Calculated properties

DFT-HSE06 predicts that NiAg4 intermetallic (space group I4/m) has an atomic volume of 16 Å³ per atom.
DFT-HSE06 gives Mg2PbSiSb4 (space group I-4) (+1.6% biaxial strain in the (001) plane, other dimensions held) a theoretical minimum direct band gap of 0.680 eV, a strain energy of 4.725 meV per atom and an average in-plane normal stress (+ tensile, − compressive) of 1.397 GPa.
HLE16 predicts that BaAg2SiTe3Se (space group Cm) (remark: doubtful) has an effective mass of electrons of 0.66 m₀.
DFT-HSE06 gives chromium boride (CrB2) (space group R-3m) (on the lattice of MoB2) an electronic density of states near the Fermi level (within about 0.2 eV) of 0.286 states/eV per atom.
r2SCAN+D3(BJ)+SOC predicts that CdI2-type VI2 (space group P-3m1) (-3% uniaxial strain along [1-100]) has a net magnetic moment μ of 1.0 μ_B/atom.
DFT-PBEsol predicts that sodium silver bismuth chloride (NaAg2BiCl6) (space group R3) (remark: doubtful) has a reciprocal of the direction-averaged inverse hole effective mass of 1.514 m₀.
mBEEF gives niobium vanadium carbide (NbVC) (space group P4/nmm) an atomic volume of 12 Å³ per atom.
DFT (LDA) predicts that ZnYGaSn intermetallic (space group Pmmm) (remark: doubtful: it includes the strain energy of another functional's geometry) has a ΔH_f of -0.5 eV/atom.
DFT-PBEsol gives BaSrPd2Ag (space group C2) an electronic density of states near the Fermi level (within about 0.4 eV) of 0.407 states/eV per atom, a frequency of the highest optical mode at Γ in the computed cell of 159.4 cm⁻¹ and a mixing enthalpy with respect to Immm Sr2Pd2Ag and Immm Ba2Pd2Ag of 4.077 meV per atom.
DFT-PBEsol predicts that yttrium lutetium silver oxide (YLuAgO2) (space group I4mm) has a ΔH_f of -2.5 eV/atom.
DFT-PBEsol predicts that copper scandium aluminum selenide (Cu2ScAlSe4) (space group I-42m) has an atomic volume of 22 Å³ per atom.
DFT-PBEsol gives Ca2RuIrGaSi (space group Pmm2) an electronic density of states near the Fermi level (within about 0.2 eV) of 0.316 states/eV per atom, a G_VRH of 42.05 GPa, a modulus of elasticity (Hill average) of 103.8 GPa, a ν_VRH of 0.235, a longitudinal acoustic velocity (polycrystalline average) of 4.335 km s⁻¹ and a transverse sound velocity v_t of the polycrystalline aggregate of 2.553 km s⁻¹.
DFT-PBEsol predicts that HgZn5Te6 (space group C222) has a theoretical minimum direct band gap of 0.817 eV.
DFT-PBEsol predicts that NiPdAgIn intermetallic (space group Pmmm) (remark: without LO-TO splitting) has a highest-frequency Γ mode without LO–TO splitting of 211 cm⁻¹.
MACE-MPA-0 (machine-learned potential) gives yttrium silver silicide (Y2AgSi) (space group Amm2) a ΔH_f of -0.5 eV/atom.
r2SCAN+rVV10 predicts that La2RhNi2 intermetallic (space group Immm) has a ΔH_f of -0.4 eV/atom.
DFT-PBEsol gives Pd4Cu3 intermetallic (space group R3) a ΔH_f of -0.1 eV/atom.
DFT-PBEsol gives HgZn4SSe4 (space group R3m) (remark: doubtful) an average lattice thermal conductivity at 300 K of 1.438 W/(m K), a κ_L (⊥ c, 300 K) of 1.938 W/(m K) and an isotopically pure lattice thermal conductivity κ_pure at 300 K, averaged over x, y and z of 1.478 W/(m K).
PET-MAD-S 1.6 (machine-learned potential) gives NaK2F3 (space group I4/mmm) (remark: without LO-TO splitting) a highest-frequency Γ mode without LO–TO splitting of 317 cm⁻¹.
WC predicts that calcium lanthanum platinum oxide (CaLa2PtO) (space group P4/mmm) has an electronic density of states near the Fermi level (within about 0.2 eV) of 0.756 states/eV per atom.
Experimentally, unstrained MnCu4In (P63mc) has an ordered moment of 4.5 μB (for Mn, at 22 K, by neutron diffraction). DFT (LDA) predicts that MnCu4In (space group F-43m) (+2% uniaxial strain along [110]) has an electronic density of states near the Fermi level (within about 0.2 eV) of 0.313 states/eV per atom, a spin polarization near the Fermi level of 36.09 % and a largest local spin magnetic moment μ_spin of 3.709 Bohr magnetons.
MACE-MPA-0 (machine-learned potential) predicts that L21 MnPd2In (+1.5% biaxial strain in the (001) plane) has a lowest ω_opt(Γ) (< 0 if imaginary) of 109.5 cm⁻¹.
SevenNet-0 (machine-learned potential) predicts that Ba3Ti2O7 (space group Fmm2) (-0.75% uniaxial strain along [010]) has a strain energy of 0.306 meV per atom and a uniaxial stress (tension positive) of -0.877 GPa.
In experiments on unstrained CuInO2 (3-layer polytype, R-3m), the highest zone-centre phonon is 678 cm⁻¹ (powder, Raman). SevenNet-0 (machine-learned potential) predicts that 3R-CuInO2 (+2.4% shear strain between [0001] and [1-100]) (remark: without LO-TO splitting) has a highest-frequency Γ mode without LO–TO splitting of 642 cm⁻¹.